{"formula": "CrO2", "sg": "Pbcn", "experimental value": "CrO2 (P42/mnm): volume 9.50 Å³/atom (diffraction)", "xc": "r2SCAN meta-GGA", "average volume per atom [Å³ per atom]": 9.3}
{"formula": "D022 TaPd3", "sg": "I4/mmm", "experimental value": "volume 15.01 Å³/atom (diffraction)", "xc": "r2SCAN meta-GGA", "average volume per atom [Å³ per atom]": 15.2}
{"formula": "La8Se7", "sg": "Fm-3m", "xc": "r2SCAN meta-GGA", "average volume per atom [Å³ per atom]": 30.1}
{"formula": "Rb3(BF4)(BH4)2", "sg": "Imm2", "xc": "r2SCAN+D3", "average volume per atom [Å³ per atom]": 14.5}
{"formula": "In2Ta3Cl9", "sg": "C2/m", "xc": "r2SCAN+rVV10", "average volume per atom [Å³ per atom]": 24.7}
{"formula": "K4BeP2", "sg": "R-3m", "experimental value": "volume 32.36 Å³/atom (diffraction)", "xc": "DFT (PBE)", "average volume per atom [Å³ per atom]": 32.7}
{"formula": "CsRbAu2", "sg": "I-42d", "xc": "DFT (PBE)", "average volume per atom [Å³ per atom]": 66.1}
{"formula": "Rb3GdF6", "sg": "P21/c", "xc": "DFT (PBE)", "average volume per atom [Å³ per atom]": 22.3}
{"formula": "Tl3TmTe6", "sg": "Cm", "xc": "r2SCAN+rVV10", "average volume per atom [Å³ per atom]": 33.6}
{"formula": "CsClO3", "sg": "R3m", "experimental value": "volume 19.67 Å³/atom (298 K, diffraction)", "xc": "r2SCAN meta-GGA", "average volume per atom [Å³ per atom]": 19.6}
{"formula": "CuSi4P3", "sg": "Amm2", "xc": "r2SCAN meta-GGA", "average volume per atom [Å³ per atom]": 18.4}
{"formula": "Ni3ScO3N", "sg": "Pm-3m", "xc": "r2SCAN meta-GGA", "average volume per atom [Å³ per atom]": 9.5}
{"formula": "KLiBe2As2", "sg": "P-3m1", "xc": "r2SCAN meta-GGA", "average volume per atom [Å³ per atom]": 18.9}
{"formula": "Cs3NbSn5", "sg": "Cmcm", "xc": "DFT (PBE)", "average volume per atom [Å³ per atom]": 42.4}
{"formula": "U3HfSb5", "sg": "P63/mcm", "xc": "DFT (PBE)", "average volume per atom [Å³ per atom]": 25.4}
{"formula": "1T-SiTe2", "sg": "P-3m1", "xc": "r2SCAN+rVV10", "average volume per atom [Å³ per atom]": 27.9}
{"formula": "Li2CaF4", "sg": "P4/nmm", "xc": "r2SCAN meta-GGA", "average volume per atom [Å³ per atom]": 10.6}
{"formula": "Ca2PF", "sg": "P21/c", "xc": "r2SCAN meta-GGA", "average volume per atom [Å³ per atom]": 20.5}
{"formula": "Hg2Ge2B4O11", "sg": "C2", "xc": "DFT (PBE)", "average volume per atom [Å³ per atom]": 38.5}
{"formula": "TlYZrS6", "sg": "Pmmm", "xc": "r2SCAN+rVV10", "average volume per atom [Å³ per atom]": 23.0}
{"formula": "Li2GeTeO6", "sg": "R3", "xc": "r2SCAN+rVV10", "average volume per atom [Å³ per atom]": 9.3}
{"formula": "Hf3Ta2O11", "sg": "P21/c", "xc": "HSE06 hybrid DFT", "average volume per atom [Å³ per atom]": 11.7}
{"formula": "Rb3Na2Y5O10", "sg": "C2/m", "xc": "r2SCAN meta-GGA", "average volume per atom [Å³ per atom]": 16.1}
{"formula": "AgI", "sg": "Fm-3m", "case": "spin-restricted", "experimental value": "AgI (P6mm): volume 34.45 Å³/atom (diffraction)", "xc": "r2SCAN+rVV10", "average volume per atom [Å³ per atom]": 28.0}
{"formula": "MgBe2Cl6", "sg": "P-4n2", "xc": "DFT (PBE)", "average volume per atom [Å³ per atom]": 26.9}
{"formula": "VMo2C2", "sg": "R-3m", "xc": "r2SCAN meta-GGA", "average volume per atom [Å³ per atom]": 11.0}
{"formula": "Rb2ZnSiTe4", "sg": "C2", "xc": "r2SCAN meta-GGA", "average volume per atom [Å³ per atom]": 38.4}
{"formula": "Li4CuCl5", "sg": "P3m1", "xc": "r2SCAN meta-GGA", "average volume per atom [Å³ per atom]": 17.4}
{"formula": "Gd(OH)Se", "sg": "P21/m", "xc": "r2SCAN+rVV10", "average volume per atom [Å³ per atom]": 17.1}
{"formula": "K2Na2Gd4Nb2O13", "sg": "C2/c", "experimental value": "volume 14.74 Å³/atom (294 K, diffraction)", "xc": "r2SCAN meta-GGA", "average volume per atom [Å³ per atom]": 14.7}
{"formula": "Tl2HgSiSe4", "sg": "I-42m", "xc": "HSEsol", "average volume per atom [Å³ per atom]": 26.3}
{"formula": "InGaO3", "sg": "R3c", "case": "spin-restricted", "experimental value": "InGaO3 (P63/mmc): volume 11.42 Å³/atom (diffraction)", "xc": "r2SCAN+U", "average volume per atom [Å³ per atom]": 11.0}